Simulation summary

With PET-OMat-S (machine-learned potential), we obtain for the zirconium titanium sulfide ZrTiS₄ (I4̄m2) an average volume per atom of 23 Å³ per atom. Calculations on Hf2TiVO8 (Cm) with PBEsol yield an average volume per atom of 13 Å³ per atom. With PET-OMAD-S (machine-learned potential), we obtain for In₃As₂Sb (P3m1) an average volume per atom of 30 Å³ per atom. With PET-OMAD-S (machine-learned potential), we obtain for the hafnium zirconium nitride Hf₃Zr₅N₈ (P6̄m2) an average volume per atom of 12 Å³ per atom. With LDA, we obtain for the iron nickel sulfide FeNiS₄ (P2/m) (uniaxially strained by -0.5% along [100]) an average volume per atom of 13 Å³ per atom. With PET-OMat-S (machine-learned potential), we obtain for Ag6InSn (P4/mmm) an average volume per atom of 19 Å³ per atom. With PBEsol, we obtain for the sodium yttrium cadmium nitride NaYCdN₂ (P4̄m2) an average volume per atom of 20 Å³ per atom. Calculations on SnGe₂SiO₈ (Cmm2) (ε_biax = -2% in the (001) plane) with PBE yield an average volume per atom of 10 Å³ per atom. With PBE, we obtain for CdMnTe2 (P4/mmm) (remark: not the ground state) an average volume per atom of 27 Å³ per atom. Calculations on Sn2ScNbO6 (P4/mmm) with SevenNet-0 (machine-learned potential) yield an average volume per atom of 14 Å³ per atom. Calculations on α-elemental thallium with PBEsol yield an average volume per atom of 29 Å³ per atom. As measured, it has a volume of 28.04 Å³/atom (5 K, diffraction). Calculations on alpha-Si3N4 (P31c) (-3% biaxial strain in the (0001) plane) with PET-OMAD-S+D3(BJ) (machine-learned potential) yield an average volume per atom of 10 Å³ per atom. As measured, unstrained Si3N4 (P31c) has a volume of 10.49 Å³/atom (diffraction).